{"formula": "Ge4ScBi3Te10", "sg": "Pm, no. 6", "case": "+1.5% biaxial strain in the (001) plane", "xc": "r2SCAN", "longest Bi–X distance (X = first-shell neighbor) [angstrom]": 3.619, "relative change in the (001) interplanar spacing [%]": -0.711}
{"formula": "TiNbCuAl5", "sg": "P4/mmm, no. 123", "case": "-1% biaxial strain in the (001) plane", "xc": "PET-MAD-S 1.6 (machine-learned potential)", "strain energy E_s [meV/atom]": 2.648, "average of the two in-plane principal stresses (tension taken as positive) [GPa]": -2.836}
{"formula": "BiSbTe3", "sg": "P2/m, no. 10", "xc": "HSEsol", "theoretical band gap [eV]": 0.42}
{"formula": "HfSiO4", "sg": "P-6m2, no. 187", "case": "-4.5% biaxial strain in the (0001) plane, other dimensions held", "xc": "AM05", "harmonic average of the effective mass of holes over crystal directions [mₑ]": 1.882}
{"formula": "MoO3-II", "sg": "P21/m, no. 11", "measured": "MoO3 (Pnma): volume 12.68 Å³/atom (293 K, diffraction)", "xc": "r2SCAN+rVV10", "volume per atom [Å³ per atom]": 12.3}
{"formula": "GeSi3", "sg": "Cmcm", "case": "+1.5% uniaxial strain along [001]", "xc": "PBEsol", "theoretical band gap [eV]": 0.31}
{"formula": "In5P2Sb3", "sg": "Imm2, no. 44", "xc": "r2SCAN+D3(BJ)", "remark": "doubtful: the gap is so narrow that the bands may be crossed or inverted", "theoretical band gap [eV]": 0.05}
{"formula": "Ga4ScAlN6", "sg": "Cm, no. 8", "xc": "r2SCAN", "electron band mass [mₑ]": 0.23}
{"formula": "IrCo2", "sg": "Immm, no. 71", "case": "+4.5% biaxial strain in the (010) plane", "xc": "PBE", "volume per atom [Å³ per atom]": 12.5}
{"formula": "HfSi2O6", "sg": "C2, no. 5", "xc": "PET-OMAD-S (machine-learned potential)", "volume per atom [Å³ per atom]": 15.5}
{"formula": "HfPtS4", "sg": "P2/m, no. 10", "case": "-0.75% biaxial strain in the (100) plane", "xc": "PBE+D3(BJ)", "volume per atom [Å³ per atom]": 19.6}
{"formula": "InGa5As3P3", "sg": "P3m1, no. 156", "xc": "WC", "remark": "doubtful: the gap is so narrow that the bands may be inverted", "electron band mass [mₑ]": 0.08}